{"formula": "TiO₂(B)", "sg": "C2/m, #12", "case": "(001) biaxial strain, ε = +0.8%", "xc": "AM05", "CBM effective mass [m0]": 2.15, "experimental value": "unstrained TiO2 (anatase, I41/amd): electron mass 1 m_e (approximate)"}
{"formula": "trigonal Pb₃C₂Ge", "sg": "P3m1, #156", "xc": "LDA", "mean atomic volume [Å³ per atom]": 21}
{"formula": "cubic Cr₄CdCoO₈", "sg": "F4̄3m, #216", "xc": "PBEsol", "remark": "not the ground state", "mean atomic volume [Å³ per atom]": 11}
{"formula": "Nb5C2N3", "sg": "R-3m", "case": "+3% biaxial strain in the (10-10) plane, other dimensions held", "xc": "PBE", "ΔE vs. the undeformed cell [meV per atom]": 39.01, "average in-plane stress (tensile positive) [GPa]": 17.54}
{"formula": "rhombohedral SrCdNF", "sg": "R3m, #160", "xc": "PBEsol", "CBM effective mass [m0]": 0.27}
{"formula": "GeSi4", "sg": "R-3m", "xc": "LDA", "theoretical smallest direct gap [eV]": 1.362}
{"formula": "monoclinic NbBiTe₄", "sg": "P2₁/m, #11", "case": "at a pressure of 2 GPa", "xc": "rev-vdW-DF2", "electronic DOS in a window of about ±0.4 eV centered on the Fermi energy [states/eV per atom]": 0.623}
{"formula": "tetragonal InBP₂", "sg": "P4̄m2, #115", "case": "(001) biaxial strain, ε = +3%", "xc": "HSE06", "theoretical smallest direct gap [eV]": 1.154}
{"formula": "alpha-Pb3V2O8", "sg": "C2", "xc": "PET-OMat-S (machine-learned potential)", "mean atomic volume [Å³ per atom]": 16, "experimental value": "Pb3V2O8 (R-3m): volume 16.27 Å³/atom (diffraction)"}
{"formula": "wurtzite CdS", "sg": "P6₃mc, #186", "xc": "HSE06@PBE", "theoretical bandgap [eV]": 2.0, "experimental value": "band gap 2.45 eV (wurtzite)"}
{"formula": "hcp In", "xc": "LDA", "electronic DOS in a window of about ±0.2 eV centered on the Fermi energy [states/eV per atom]": 0.471}
{"formula": "rock-salt AgCl", "sg": "Fm-3m", "case": "+0.75% uniaxial strain along [110]", "xc": "PBEsol", "remark": "without LO-TO splitting", "highest optical phonon frequency at Γ [1/cm]": 119, "experimental value": "unstrained AgCl (Fm-3m): highest zone-centre phonon 105 cm⁻¹ (290 K, far-infrared reflection)"}
{"formula": "α-AlLiO₂", "case": "(0001) biaxial strain, ε = +2%", "xc": "r2SCAN+D4", "ΔE vs. the undeformed cell [meV per atom]": 9.692, "average in-plane stress (tensile positive) [GPa]": 9.924}
{"formula": "tetragonal ZrHfN₂", "sg": "P4/nmm, #129", "xc": "PET-MAD-S 1.6 (machine-learned potential)", "E_form [eV/atom]": -1.9}
{"formula": "monoclinic AlAgPt₂Ta₁₂", "sg": "P2/m, #10", "xc": "PBE", "mean atomic volume [Å³ per atom]": 18}
{"formula": "monoclinic VW₂AlO₈", "sg": "P2/c, #13", "xc": "PBE+U", "E_form [eV/atom]": -2.5}